trigonal ordered MoS<sub>1.5</sub>Se<sub>0.5</sub> (P3m1, #156); r2SCAN; average electron effective mass: 0.66 m_e
rhombohedral InAuNI (R3m, #160); rev-vdW-DF2; ΔE<sub>f</sub>: 0.4 eV/atom
TaTi2RuSi4 (Pmmm); PBEsol; D(E) averaged from about 0.2 eV below to about 0.2 eV above E<sub>F</sub>: 0.679 states/eV per atom
trigonal Mn<sub>2</sub>PBr (P3m1, #156), in the unit cell of Mn<sub>2</sub>PI; rVV10; total magnetic moment per atom: 0.0 μ_B/atom
ZrSSe, sheet; PBEsol; electron affinity (EA): 5.7 eV
cubic potassium copper manganese fluoride K<sub>2</sub>CuMnF<sub>6</sub> (Fm-3m, #225); LAK; D(E) averaged from about 0.2 eV below to about 0.2 eV above E<sub>F</sub>: 0.208 states/eV per atom; spin polarization near E<sub>F</sub>: 100 %; largest local magnetic moment (spin contribution): 4.285 μB
galena (PbS); r2SCAN; average volume per atom: 27 Å³ per atom; vs measured: volume 25.86 Å³/atom (120 K, diffraction)
trigonal indium gallium aluminum nitride In<sub>3</sub>Ga<sub>2</sub>AlN<sub>6</sub> (P3m1, #156), uniaxial strain ε = +1% along [0001]; PBEsol; elastic strain energy: 1.139 meV/atom; stress along the uniaxial loading direction (positive for tension): 2.843 GPa
rhombohedral Al<sub>6</sub>GaAs<sub>5</sub>Sb<sub>2</sub> (R3m, #160); PET-OMat-S (machine-learned potential); average volume per atom: 25 Å³ per atom
triclinic Ta<sub>4</sub>O<sub>5</sub>S<sub>5</sub> (P-1, #2); MACE-MPA-0 (machine-learned potential) (remark: doubtful: it relaxed to a cell whose proportions differ from the given one's by over 8%); ΔE<sub>f</sub>: -1.7 eV/atom
cubic cesium chloride CsCl (Pm-3m, #221), (110) in-plane biaxial strain of -3%; LDA; elastic strain energy: 10.42 meV/atom; average in-plane stress (tensile positive): -1.849 GPa
trigonal niobium sulfide NbS<sub>2</sub> (P-3m1, #164); PBE+D3(BJ); D(E) averaged from about 0.2 eV below to about 0.2 eV above E<sub>F</sub>: 0.539 states/eV per atom; average v<sub>F</sub>: 4.854 10⁵ m/s; Drude plasma energy ħω_p averaged over directions: 4.579 eV; unscreened plasma energy in the basal plane: 5.215 eV; intraband plasma energy for polarisation parallel to the c axis: 2.918 eV; orientationally averaged ρλ figure of merit: 12.78 10⁻¹⁶ Ω m²
trigonal Sn<sub>4</sub>ZrS<sub>8</sub>Se<sub>2</sub> (P3m1, #156), (0001) in-plane biaxial strain of +1%; r2SCAN+rVV10; average electron effective mass: 0.59 m_e
hexagonal Pd<sub>6</sub>GeSi<sub>2</sub> (P-62m, #189); MACE-MPA-0 (machine-learned potential); average volume per atom: 15 Å³ per atom
trigonal Ge<sub>4</sub>SnC<sub>3</sub> (P3m1, #156), (0001) in-plane biaxial strain of +1%; PBE; computed E<sub>g</sub>: 0.0 eV
ScGe2BiSe5 (P3m1), +2% biaxial strain in the (0001) plane, other dimensions held; LDA (remark: doubtful); D(E) averaged from about 0.2 eV below to about 0.2 eV above E<sub>F</sub>: 0.181 states/eV per atom